r2SCAN+rVV10 predicts that RuNiRh [I4mm] has an electronic density of states near the Fermi level (within about 0.2 eV) of 1.235 states/eV per atom, an average electron speed at the Fermi level of 3.731 10⁵ m/s, a free-carrier plasma energy averaged over all directions of 6.866 eV, a Drude ħω_p (ab-plane component) of 7.195 eV, an ωp ∥ c of 6.156 eV and a mean ρ0 × λ over crystal directions of 5.037 10⁻¹⁶ Ω m².

SevenNet-0 (machine-learned potential) gives Hf4CN [Cmmm] (remark: without LO-TO splitting) a highest optical phonon frequency at Γ of 497 cm^-1.

HSE06 hybrid DFT gives NaAlGe [F-43m] a computed band gap of 0.78 eV.

optB88-vdW gives MoRu3Cu2 [P4/mmm] an atomic volume of 13.7 Å^3/atom.

TASK predicts that TlTaF6 [R-3m] has a directionally averaged hole effective mass (harmonic mean) of 1.646 m0.

r2SCAN meta-GGA gives WGe2 [I4/mmm] (+1% uniaxial strain along [110], other dimensions held) an electronic density of states near the Fermi level (within about 0.2 eV) of 0.207 states/eV per atom, an average electron speed at the Fermi level of 4.560 10⁵ m/s, an energy difference ΔE with respect to the unstrained lattice of 1.899 meV/atom and a σ (uniaxial, tension positive) of 4.011 GPa.

HSE06+D3(BJ) predicts that HfZrTiTe3S3 [P1] has an E_form of -1.33 eV atom⁻¹.

PET-OMat-S (machine-learned potential) gives Ti4CoPd [Cmmm] an E_form of -0.34 eV atom⁻¹.

vdW-DF-cx predicts that TiTaP [Pmmn] has a computed band gap of 0.00 eV.

r2SCAN meta-GGA predicts that Ca3AlGa2Si2NbO14 [C2] (+1% strain along the [100] axis, no transverse cell relaxation) (remark: without LO-TO splitting) has a highest optical phonon frequency at Γ of 996 cm^-1.

r2SCAN meta-GGA predicts that Ba2CrNbS4O2 [I4/mmm] (remark: not the ground state) has a mass per unit volume of 4.950 g/cm^3, an average distance from each atom to its closest neighbor of 2.392 Å, an a-axis length of 7.031 Å, a unit-cell parameter c of 7.869 Å, a mean bond length at the O site for 2-fold coordination of 1.967 Å and a mean bond length at the S site for 2-fold coordination of 2.486 Å.

EAM (force field) gives Ta3ZrW2 [P4/mmm] (+3% uniaxial strain parallel to [001]) an atomic volume of 17.8 Å^3/atom.

DFT (PBEsol) gives Sc2SnSe4 [Fd-3m] a CBM effective mass of 0.62 m0.

DFT (PBEsol) predicts that Ba4Mg2AgAuSn4 [Imm2] (remark: doubtful: it relaxed to a cell whose proportions differ from the given one's by over 8%) has an electronic density of states near the Fermi level (within about 0.4 eV) of 0.763 states/eV per atom, a Voigt–Reuss–Hill shear modulus of 17.65 GPa, an E_VRH of 45.11 GPa, a Poisson's ratio (Hill) of 0.278, an aggregate compressional wave velocity VP of 3.096 km/s and a speed of sound (shear waves, polycrystal) of 1.716 km/s.

HSE06 hybrid DFT predicts that ScTe [P6_3/mmc] has an electronic density of states near the Fermi level (within about 0.2 eV) of 0.426 states/eV per atom.

DFT-LDA gives cubic GaAs (remark: without LO-TO splitting) a highest optical phonon frequency at Γ of 273 cm^-1. When GaAs (F-43m) is measured, the highest zone-centre phonon is 268.2 cm⁻¹ (far-infrared ellipsometry).